Relaxed structures from a DFT study of GaN (P63mc) with Sc on 6.25% of the Ga sites (2.7×10²¹ cm⁻³); periodic array of neutral dopants, at the undoped r2SCAN lattice

They can include metastable forms, forms that only their symmetry keeps from distorting, and reference structures, such as a clean host or a free molecule. Many lattices were held, and may come from another functional.

A doped cell (Ga15ScN16), relaxed in r2SCAN on the undoped crystal's lattice:
{"group": "P3m1", "cell": {"a": 6.368, "c": 10.369}, "sites": [["Ga", "1a", 0, 0, 0.2512], ["Ga", "1a", 0, 0, 0.7499], ["Ga", "1b", "1/3", "2/3", 0.9998], ["Ga", "3d", 0.3321, 0.166, 0.0001], ["Ga", "3d", 0.3354, 0.1677, 0.5008], ["Ga", "3d", 0.5008, 0.0015, 0.2472], ["Ga", "3d", 0.5017, 0.0033, 0.7523], ["N", "1a", 0, 0, 0.0632], ["N", "1a", 0, 0, 0.5612], ["N", "1b", "1/3", "2/3", 0.3013], ["N", "1b", "1/3", "2/3", 0.8105], ["N", "3d", 0.3315, 0.1657, 0.813], ["N", "3d", 0.3341, 0.167, 0.3118], ["N", "3d", 0.5006, 0.0011, 0.0597], ["N", "3d", 0.507, 0.014, 0.5661], ["Sc", "1b", "1/3", "2/3", 0.5006]]}
